BEEF-vdW predicts that a neutral Rh vacancy (11-fold site) in triclinic Ga2 Mg5 Rh4 (P-1) (33-atom cell) has a density of states N(E) averaged over approximately EF ± 0.4 eV of 0.302 states/eV per atom.
r²SCAN+rVV10 gives monoclinic Si4 Ti1 V1 (C2/m) a density of states N(E) averaged over approximately EF ± 0.4 eV of 0.416 states/eV per atom.
optB88-vdW predicts that cubic Pd7 Rh1 (Fm-3m) has a density of states N(E) averaged over approximately EF ± 0.4 eV of 1.705 states/eV per atom.
rVV10 gives a neutral W vacancy (10-fold site) in monoclinic Nb1 S3 Te3 W2 (Cm) (27-atom cell) a density of states N(E) averaged over approximately EF ± 0.4 eV of 0.487 states/eV per atom.
r²SCAN+rVV10 predicts that a Ni dopant on an Au site in tetragonal Ag1 Au2 In2 Sn1 (P-4m2) (1 in 8) has a density of states N(E) averaged over approximately EF ± 0.4 eV of 0.362 states/eV per atom.
DFT-PBEsol predicts that the (110) surface of YB6 (Pm-3m) (8.6 Å film) has a density of states N(E) averaged over approximately EF ± 0.2 eV of 0.260 states/eV per atom.
hybrid DFT (HSE06) predicts that monoclinic Os1 Ru3 Se4 Te4 (C2/m) (remark: doubtful: it includes the strain energy of another functional's geometry) has an energy of mixing ΔE_mix (reference states: OsTeSe and RuTeSe, both in space group P2/m) of -0.490 meV atom⁻¹.
SG4 gives orthorhombic Ag1 Ca2 N1(001) (Cmcm) (4.9 Å film) (remark: doubtful: it includes the strain energy of another functional's geometry) an E_surf of 0.67 J/m^2.
DFT (r2SCAN) gives monoclinic Au2 Pd6 Pt1(100) (C2/m) (8.3 Å film) an E_surf of 1.63 J/m^2.
DFT (r2SCAN) gives a neutral I antisite on the Br site in tetragonal Br4 Cs2 I2 Sn1 (I4/mmm) (36-atom cell) a calculated largest energy gap near the Fermi level of 2.262 eV and a calculated occupied-unoccupied gap of 0.994 eV. Experiment gives Br4 Cs2 I2 Sn1 (alloy, Fm-3m) an optical gap of 1.63 eV (film, UV-vis-NIR absorption edge).
OFR2 gives a Fe dopant on a Pd site in cubic Ag1 Pd6 Pt1 (Fm-3m) (1 in 24) a spin polarization around the Fermi energy of -9.32 % and a largest local magnetic moment (spin contribution) of 3.412 μ_B.
hybrid DFT (HSE06) predicts that hexagonal Ag2 La1 Sn1 (P63/mmc) (remark: doubtful: it includes the strain energy of another functional's geometry) has an enthalpy of formation of -0.46 eV/atom.
hybrid DFT (HSE06) gives S substituting for Te (next to 1 Ge and 2 Sb) in a sheet of GeSbTe3 (4.17% S) (remark: doubtful) a work function φ of 5.16 eV.
hybrid DFT (HSE06) predicts that the (110) surface of Ti2NbIn (Fm-3m) (11.6 Å film) has a density of states N(E) averaged over approximately EF ± 0.2 eV of 0.710 states/eV per atom.
BEEF-vdW gives a W dopant on a Mo site in β-MoB2 (1 in 8) (remark: doubtful: it includes the strain energy of another functional's geometry) an energy of substitution of 0.27 eV.
WC gives a neutral Ti vacancy (site 2 of 2) in hexagonal Bi1 Ti6 Zn1 (P-6m2) (24-atom cell) a density of states N(E) averaged over approximately EF ± 0.4 eV of 1.272 states/eV per atom.
hybrid DFT (HSE06) gives a (0001) film of Rh (about 13 Å thick, with Ru for the outermost Rh) a density of states N(E) averaged over approximately EF ± 0.2 eV of 1.047 states/eV per atom.
MACE-MPA-0 (machine-learned potential) predicts that Ni2Cu3Ag3Al2 (Pm) has an enthalpy of formation of 0.08 eV/atom.
DFT (r2SCAN) gives a neutral Mo vacancy (next to 1 Mo and 11 Pd) in Mo3Pd13 (Amm2) (32-atom cell) a density of states N(E) averaged over approximately EF ± 0.4 eV of 0.928 states/eV per atom.
DFT (r2SCAN) gives the (110) surface of Nb3Ir4Zn (P4/mmm) (4.0 Å film) an E_surf of 2.44 J/m^2.
HISS gives a Cd dopant on an Al site (next to 6 Al, 2 Fe and 4 La) in orthorhombic Al4 Fe1 La1 (Pmma) (1 in 16) a density of states N(E) averaged over approximately EF ± 0.4 eV of 0.350 states/eV per atom.
DFT-PBEsol gives a neutral H interstitial in Ba2YbBiO6 (R-3) (30-atom cell, from the pure elements) an E_form of -0.74 eV.
DFT-PBEsol gives a Pt dopant on an Al site (next to 6 Al and 8 Ru) in tetragonal Al3 Ru2 (I4/mmm) (3.7% Pt) a density of states N(E) averaged over approximately EF ± 0.4 eV of 0.321 states/eV per atom.
hybrid DFT (HSE06) predicts that BaCuAs (P-6m2) has an average volume per atom of 25.2 Å³/atom.
r²SCAN+D3(BJ) predicts that a sheet of trigonal I7 Nb3 Te1 (P3m1) (1 layer) (remark: doubtful) has an E_vac − E_VBM of 4.93 eV.
DFT-PBEsol predicts that tetragonal Au5 Hf1 Zn4(110) (P4/mmm) (4.4 Å film) has a work function φ of 4.43 eV.
SevenNet-l3i5 (machine-learned potential) predicts that monoclinic Ag2 Ga2 O3 S1 (C2) has an enthalpy of formation of -0.99 eV/atom.
r²SCAN+D3(BJ)-ATM predicts that the (11-20) surface of Pt3Pd2Zn4 (P-3m1) (8.5 Å film) has an E_surf of 1.68 J/m^2.
hybrid DFT (HSE06) gives VNi4Ga (P-1) an average volume per atom of 11.2 Å³/atom.
HISS gives orthorhombic Au2 Ba5 Rh1(100) (Pbam) (9.0 Å film) a density of states N(E) averaged over approximately EF ± 0.2 eV of 0.692 states/eV per atom.
rev-vdW-DF2 gives a neutral Rh antisite on the Ge site in cubic Ge1 Pt1 Rh1 (F-43m) (24-atom cell, from the pure elements) (remark: doubtful: it includes the strain energy of another functional's geometry) an E_form of 3.34 eV.
r²SCAN+rVV10 predicts that the (001) surface of Sr2In2Al (C2/m) (10.5 Å film) has a density of states N(E) averaged over approximately EF ± 0.2 eV of 0.488 states/eV per atom.